First-principles data

NbWTe4, free-standing 2D crystal, in-plane εxx = εyy = +1.5% / BLYP / work function φ 4.71 eV
Na2TaNbO6 (Fm-3m, cubic) / MACE-MPA-0 (machine-learned potential) / polycrystalline shear modulus in the Voigt-Reuss-Hill approximation 99.45 GPa / modulus of elasticity (Hill average) 252.5 GPa / elastic tensor component C11 393.9 GPa / elastic tensor component C12 76.90 GPa / elastic tensor component C44 72.13 GPa / VRH Poisson's ratio 0.270
rock-salt VO (Fm-3m), +3% biaxial strain in the (110) plane / AM05 / magnetic moment per atom 0.00 μB per atom
spinel tin nitride / DFT (PBEsol) / density ρ 7.400 g cm⁻³ / average nearest-neighbor distance 2.123 angstrom / unit-cell parameter a 9.045 angstrom / minimum distance from Sn to any other atom 2.098 angstrom [measured: density 7.42 g/cm³ (γ, spinel), a = 9.037 Å (γ, spinel)]
Pb2SSe (Fd-3m) / PET-MAD-S 1.6 (machine-learned potential) / polycrystalline shear modulus in the Voigt-Reuss-Hill approximation 24.58 GPa / modulus of elasticity (Hill average) 63.67 GPa / frequency of the highest optical mode at Γ in the computed cell 186.6 1/cm / ΔE vs. R-3m order -0.005 meV atom⁻¹ / VRH Poisson's ratio 0.295 / polycrystalline longitudinal sound velocity 3.302 km s⁻¹
TiSiO4 (titanium orthosilicate) (F-43m, cubic), P = 6 GPa / rigid-ion Morse (force field) / volume per atom 19.0 Å³ per atom
SnSi3O8 (Cmmm), +2% biaxial strain in the (001) plane / rigid-ion Morse (force field) / total energy per atom referenced to zero strain 9.731 meV atom⁻¹ / average of the two in-plane principal stresses (tension taken as positive) 8.029 GPa
Cd4ZnTe5 (Imm2) / DFT (PBE) / volume per atom 34.5 Å³ per atom
ScAlO3 (scandium aluminate) (R3c, rhombohedral), biaxially strained by +1% in the (0001) plane / DFT (PBE) / volume per atom 10.2 Å³ per atom [measured: unstrained ScAlO3 (Pnma): volume 9.30 Å³/atom (283 K, diffraction)]
Ir2CoNiAl4 (P4/mmm) / PET-OMat-S (machine-learned potential) / volume per atom 12.9 Å³ per atom
Ir (iridium) / SCAN / mean density of states in a window of roughly ±0.2 eV centred on EF 0.776 states/eV per atom / average band velocity magnitude at EF 8.676 10⁵ m/s
Mn3PtCu2Al6 (P2/m), at 4.5 GPa / DFT-LDA / magnetic moment per atom 0.48 μB per atom
KLaZr2O6 (Amm2, orthorhombic) / SCAN / volume per atom 14.2 Å³ per atom
SnGeS3Se (P1, triclinic), biaxially strained by -1.5% in the (001) plane / DFT (PBEsol) / average electron effective mass 0.28 m₀
zinc blende mercury selenide, biaxially strained by -1.2% in the (111) plane / r2SCAN meta-GGA / lowest zone-centre optic mode frequency (negative when imaginary) 118.7 1/cm
rutile tungsten dioxide / HSEsol / calculated bandgap 0.00 eV